Task: estimate the DFT (PBE) result for Sn₂CdSeTe₂ in P2₁/m, #11.
Answer: ΔEf -0.3 eV per atom

Q: What does DFT (LDA) give for PdNiGe2 in Pmn21 (remark: doubtful: it includes the strain energy of another functional's geometry)?
A: The ΔEf is -0.4 eV per atom.

Task: estimate the PET-OMat-S (machine-learned potential) result for Co₂NiCu₂ in P3m1, #156.
Answer: ΔEf 0.0 eV per atom

Task: estimate the PET-OMAD-S+D3(BJ) (machine-learned potential) result for Mg4I7Br in P3m1.
Answer: ΔEf -1.5 eV per atom

Task: estimate the DFT (LDA) result for Ta2W2Mo2As5P in Cm.
Answer: ΔEf -0.4 eV per atom

Task: estimate the DFT (LDA) result for ZrSSe in R3m, #160 (remark: doubtful: it includes the strain energy of another functional's geometry).
Answer: ΔEf -1.4 eV per atom

Task: estimate the PET-MAD-S 1.6+D3(BJ) (machine-learned potential) result for CdBrCl in Cm.
Answer: ΔEf -1.3 eV per atom

Q: What does PBE+D3(BJ) give for ordered Mg₀.₂Cd₀.₈Se in R3m, #160 (remark: doubtful: it includes the strain energy of another functional's geometry)?
A: The ΔEf is -0.7 eV per atom.

Task: estimate the LAK result for MgCl2 in Pna21 (remark: doubtful: it includes the strain energy of another functional's geometry).
Answer: ΔEf -2.1 eV per atom
In experiments on MgCl2 (R-3m), the formation enthalpy is -641.7 kJ/mol (298 K, reviewed thermochemical data).

Q: What does DFT (r2SCAN) give for Cs2Pd3Se4 in Fmmm?
A: The ΔEf is -0.9 eV per atom.

Q: What does DFT (PBE) give for Sr2N in R-3m (remark: doubtful: it includes the strain energy of another functional's geometry)?
A: The ΔEf is -0.5 eV per atom.

Task: estimate the DFT (PBE) result for Cu₆In₃ScGa₂O₁₂ in P-31m, #162 (remark: doubtful: it includes the strain energy of another functional's geometry).
Answer: ΔEf -1.3 eV per atom

Task: estimate the DFT (r2SCAN) result for Li₂NbBiO₆ in R-3, #148 (remark: doubtful: it includes the strain energy of another functional's geometry).
Answer: ΔEf -2.0 eV per atom

Task: estimate the DFT (r2SCAN) result for K₂AgAs in Cmcm, #63 (remark: doubtful: it includes the strain energy of another functional's geometry).
Answer: ΔEf -0.5 eV per atom

Task: estimate the DFT (PBEsol) result for ordered Sr₂.₅Ca₀.₅Sn₀.₅Ge₀.₅O in Amm2, #38.
Answer: ΔEf -1.5 eV per atom

Q: What does PET-OMat-S (machine-learned potential) give for PdNiGeSi in P2₁/m, #11?
A: The ΔEf is -0.4 eV per atom.

Q: What does DFT (PBEsol) give for ordered Ca₃AsCl₁.₅Br₁.₅ in P-4m2, #115?
A: The ΔEf is -2.0 eV per atom.

Q: What does PET-OMAD-S+D3(BJ) (machine-learned potential) give for BiSbTe₃ in C2/m, #12?
A: The ΔEf is -0.2 eV per atom.

Task: estimate the PBE+D3(BJ) result for HfZrS4 in C2/m.
Answer: ΔEf -1.7 eV per atom

Task: estimate the DFT (PBE) result for scheelite-type lead molybdate.
Answer: ΔEf -1.9 eV per atom
When it is measured, the formation enthalpy is -1051.9 kJ/mol, or -1.817 eV/atom (wulfenite, 298.15 K).

Q: What does DFT (r2SCAN) give for alpha-quartz silica in P3₂21, #154 (remark: doubtful: it includes the strain energy of another functional's geometry)?
A: The ΔEf is -2.9 eV per atom.
In the lab, SiO2 (P3221) shows a formation enthalpy of -910.9 kJ/mol (low quartz (α-quartz), 298 K).

Q: What does PET-MAD-S 1.6 (machine-learned potential) give for In₃P₂Sb in P3m1, #156?
A: The ΔEf is -0.3 eV per atom.

Task: estimate the SevenNet-l3i5 (machine-learned potential) result for NiSn in Pnma, #62 (remark: doubtful: it relaxed to a cell whose proportions differ from the given one's by over 8%).
Answer: ΔEf -0.2 eV per atom
As measured, NiSn (phase not stated) has a formation enthalpy of -62.7 kJ/mol (298 K).

Q: What does DFT (PBEsol) give for MoWSi2O8 in Immm?
A: The ΔEf is -2.3 eV per atom.

Q: What does WC give for Fe₂Ni₃Zn in P4/mmm, #123 (remark: doubtful: it includes the strain energy of another functional's geometry)?
A: The ΔEf is 0.0 eV per atom.

Q: What does MACE-MPA-0 (machine-learned potential) give for a sheet of As2Sb2SeTe4S?
A: The ΔEf is -0.1 eV per atom.

Q: What does r2SCAN+rVV10 give for HfPtS2Te2 in Pm (remark: doubtful: it includes the strain energy of another functional's geometry)?
A: The ΔEf is -0.9 eV per atom.

Task: estimate the DFT (PBE) result for ordered Ge₀.₅Sn₂.₅N₄ in Pm, #6.
Answer: ΔEf 0.3 eV per atom

Q: What does DFT (r2SCAN) give for ordered Mg₀.₅Zn₀.₅S₀.₅Se₀.₅ in P3m1, #156?
A: The ΔEf is -1.2 eV per atom.

Q: What does PET-OMAD-S (machine-learned potential) give for WGeSi in C2/m, #12?
A: The ΔEf is -0.2 eV per atom.

Q: What does DFT (PBEsol) give for indium oxide in Pbcn, #60?
A: The ΔEf is -1.6 eV per atom.
As measured, In2O3 (Ia-3) has a formation enthalpy of -934.5 kJ/mol.

Q: What does DFT (LDA) give for ordered Sc₀.₈Al₀.₁In₀.₁N in P-1, #2 (remark: doubtful: it includes the strain energy of another functional's geometry)?
A: The ΔEf is -2.0 eV per atom.